Within HSE06@PBE, SnGeO4 (Cmmm) (sheared by +0.75% between the [100] and [001] axes) is found to have a computed band gap of 2.77 eV.
Within r2SCAN meta-GGA, Mn3WP2As2 (Pm) (+2.4% biaxial strain in the (001) plane) is found to have a computed band gap of 0.00 eV.
Within PBE0@PBE, La2YLuO6 (Pm) (uniaxially strained by -1% along [001]) is found to have a computed band gap of 6.60 eV.
Within GW (G0W0@LDA), Sc2AlN3 (P-3m1) is found to have a computed band gap of 1.42 eV.
AlW3 (Fm-3m) was studied in PW91, where its computed band gap equals 0.00 eV.
Within DFT (PBEsol), InAlAsP (Pmn21) (fixed InGaAsP cell) is found to have a computed band gap of 1.21 eV.
Mo2S3Te (P3m1) was studied in HSE06@PBE, where its computed band gap equals 0.75 eV.
Ta2NbCN2 (Imm2) (under biaxial strain of +2% in the (001) plane) was studied in vdW-DF-C09, where its computed band gap equals 0.00 eV.
Within HSE03, Ge2BiSb3Te8 (Cm) (at a pressure of 4.5 GPa) is found to have a computed band gap of 0.00 eV.
Within DFT-LDA, Cr2PSb (P-6m2) (remark: not the ground state) is found to have a computed band gap of 0.00 eV.
Within HSE06 hybrid DFT, LaCuS2 (P21/c) (-1% uniaxial strain along [010]) is found to have a computed band gap of 2.25 eV.
PdNiGe2 (P21/m) was studied in DFT (PBE), where its computed band gap equals 0.00 eV.
SbGaSe2Te (Pm) (under uniaxial strain of +4.5% in the [100] direction, other dimensions fixed) was studied in PBE+D3(BJ) (remark: doubtful: the gap is so narrow that the bands may be crossed or inverted), where its computed band gap equals 0.08 eV.
GaN was studied in WC, where its computed band gap equals 1.81 eV. Measurements on it find a band gap of 3.36 eV (bulk).
Within DFT (PBEsol), RuCo2NiSi8 (R3m) (at a pressure of 5 GPa) is found to have a computed band gap of 0.00 eV.
Within DFT-LDA, TiPtSi4 (Amm2) (on the lattice of TiNiSi4) is found to have a computed band gap of 0.00 eV.
Within GW (G0W0@PBE), alpha-CsCl is found to have a computed band gap of 7.48 eV. As measured, it has a band gap of 8.3 eV (CsCl type, mostly low-temperature values).
Within PBE0, HfSi2O6 (C222) is found to have a computed band gap of 7.40 eV.
WPF (P-6m2) was studied in SCAN, where its computed band gap equals 0.00 eV.
Within r2SCAN meta-GGA, La2YTi3O9 (P4/mmm) is found to have a computed band gap of 0.00 eV.
Within HSE06@PBE, GaB5N3Sb3 (C2) is found to have a computed band gap of 0.90 eV.
TiIr3O8 (C2/m) (at 10 GPa) was studied in LAK, where its computed band gap equals 0.00 eV.
Within DFT (PBEsol), Pb3SnZr2O9 (Cmmm) is found to have a computed band gap of 2.51 eV.
Within DFT-LDA, Ge2SSe (P21/m) (+4.5% shear strain between [100] and [010]) is found to have a computed band gap of 0.62 eV. As measured, unstrained Ge2SSe (alloy, Pnma) has a band gap of 1.38 eV (polarised absorption and photoreflectance).
Hg2Zn3S2Se3 (R3m) was studied in HSEsol, where its computed band gap equals 0.69 eV.
Within HSE06 hybrid DFT, La3AgSiS7 (P63) (under uniaxial strain of -2.25% in the [0001] direction, other dimensions fixed) is found to have a computed band gap of 2.77 eV.
Within HSEsol, Ga3NAs2 (I-4m2) (fixed Al3NAs2 cell) is found to have a computed band gap of 0.42 eV.
Within HSE06 hybrid DFT, Sr2ZrTiO6 (I4/m) is found to have a computed band gap of 4.11 eV.
Within PBEsol0, HgZn2SeTe2 (P3m1) (under biaxial strain of -2.4% in the (0001) plane) is found to have a computed band gap of 0.56 eV.
LuTaO4 (P-4m2) (at a pressure of 4.5 GPa) was studied in PBE0@PBE, where its computed band gap equals 5.30 eV.
Within HSE06@PBE, tetragonal HfO2 (under biaxial strain of -3% in the (001) plane) is found to have a computed band gap of 6.39 eV. Measurements on unstrained HfO2 (monoclinic, P21/c) find a band gap of 5.7 eV.
Within r2SCAN meta-GGA, Ti3Ru2Al3 (Pmm2) (uniaxially strained by +0.8% along [100]) is found to have a computed band gap of 0.00 eV.